In the lab, SiC (R3m) at ambient pressure shows a volume of 10.36 Å³/atom (diffraction). Within MEAM (force field), 4H-silicon carbide (space group P63mc, No. 186) (at 10 GPa) is found to have a volume per atom of 10 A^3/atom. Within PBE+D3(BJ), In2SbBr (space group P-6m2) (at 1 GPa) is found to have a volume per atom of 29 A^3/atom. Sn2Cd3Se4Te (space group I4mm, No. 107) was studied in LDA, where its volume per atom equals 24 A^3/atom. ordered AlAs0.75Sb0.25 (space group R3m, No. 160) was studied in PET-OMAD-S+D3(BJ) (machine-learned potential), where its volume per atom equals 24 A^3/atom. Within GFN1-xTB (tight binding), NbMoSSe3 (space group P3m1) is found to have a volume per atom of 18 A^3/atom. Within LDA, Li7TaO6 (space group R3, No. 146) is found to have a volume per atom of 9 A^3/atom. Within TPSS, ordered Sn0.5Si0.5O2 (space group Pc, No. 7) (under biaxial strain of -1% in the (001) plane) is found to have a volume per atom of 16 A^3/atom. Within GFN1-xTB (tight binding), Ge2SiC (space group P-4m2, No. 115) is found to have a volume per atom of 18 A^3/atom.